According to r2SCAN, KLaAg₆Sc₃TaO₁₂ (P312, #149) has an average volume per atom of 15.4 Å^3/atom.
According to r2SCAN, ordered Ta₀.₂₅Nb₀.₇₅Mn₂Sn (Pm-3m, #221) has an average volume per atom of 16.5 Å^3/atom.
At the r²SCAN+U level, NiMoO₃ (P2₁/m, #11) shows an average volume per atom of 10.8 Å^3/atom.
According to r2SCAN, TcRu3 (Pmmn) has an average volume per atom of 13.6 Å^3/atom.
At the r2SCAN level, TiW₂Mn (F-43m, #216) shows an average volume per atom of 14.9 Å^3/atom.
According to r²SCAN+U, Sr₂YMnO₅ (P4/nmm, #129) has an average volume per atom of 14.1 Å^3/atom.
According to r²SCAN+rVV10, CrVTe₄ (P2₁/c, #14) has an average volume per atom of 25.4 Å^3/atom.
According to r2SCAN, FeCuC (P-1) has an average volume per atom of 11.2 Å^3/atom.
According to r2SCAN, AlMo₃N₅ (Pmc2₁, #26) has an average volume per atom of 10.1 Å^3/atom.
At the r²SCAN+rVV10 level, LaGeP₂ (P1, #1) shows an average volume per atom of 22.3 Å^3/atom.
At the r2SCAN level, Ga₈Si (P2/c, #13) shows an average volume per atom of 19.4 Å^3/atom.
According to r²SCAN+rVV10, PtAlCrSe₄ (P2/m, #10) has an average volume per atom of 21.9 Å^3/atom.
At the r2SCAN level, titanium orthosilicate (TiSiO₄) (I4₁/a, #88) shows an average volume per atom of 8.9 Å^3/atom.
At the r²SCAN+rVV10 level, CoAu₂Te₅ (P2₁/m, #11) shows an average volume per atom of 25.0 Å^3/atom.
According to r²SCAN+rVV10, GeSe2 (Pmc21) has an average volume per atom of 26.5 Å^3/atom.
At the r²SCAN+rVV10 level, Cu3Al (C2) shows an average volume per atom of 12.0 Å^3/atom.
At the r²SCAN+U level, Ti₃SiO₆ (C2, #5) shows an average volume per atom of 10.5 Å^3/atom.
At the r²SCAN+rVV10 level, Mg₅CrAs₄ (P-3m1, #164) shows an average volume per atom of 20.2 Å^3/atom.
At the r²SCAN+U level, TlFeO(CO₃) (P2/c, #13) shows an average volume per atom of 13.7 Å^3/atom.
At the r2SCAN level, AlGe (P4/mmm, #123) shows an average volume per atom of 19.2 Å^3/atom.
Experiment gives NbSbO4 (Pna21) a volume of 13.47 Å³/atom (diffraction). According to HSE06, NbSbO₄ (Pna2₁, #33) has an average volume per atom of 13.7 Å^3/atom.
At the r2SCAN level, Co₆BeSi₁₂ (Cm, #8) shows an average volume per atom of 12.2 Å^3/atom.
At the r2SCAN level, TiRu₃B₂ (Pmmn, #59) shows an average volume per atom of 11.2 Å^3/atom.
According to r²SCAN+rVV10, ordered Cs₁.₅Rb₀.₅PbSn (C2, #5) has an average volume per atom of 47.0 Å^3/atom.
At the r²SCAN+U level, Ni₆FeO₇ (Amm2, #38) shows an average volume per atom of 9.3 Å^3/atom.
According to r2SCAN, CrNi₂Ir (Imma, #74) has an average volume per atom of 12.2 Å^3/atom.
Experimentally, CuAs2O4 (P42/mbc) has a volume of 14.69 Å³/atom (diffraction). According to r²SCAN+U+rVV10, trippkeite copper(II) metaarsenite has an average volume per atom of 14.4 Å^3/atom.
According to r2SCAN, Ni₃Pd₁₃Te₂ (C2/m, #12) has an average volume per atom of 15.2 Å^3/atom.
According to r²SCAN+rVV10, BiTa₂S₇ (P2₁/m, #11) has an average volume per atom of 22.1 Å^3/atom.
At the r2SCAN level, Ta₃W (P4/nmm, #129) shows an average volume per atom of 17.4 Å^3/atom.
According to r²SCAN+rVV10, Sc₂VTe₅ (C2/m, #12) has an average volume per atom of 28.7 Å^3/atom.
According to r2SCAN, Sm₄EuNi₃C (Pmmn, #59) has an average volume per atom of 23.5 Å^3/atom.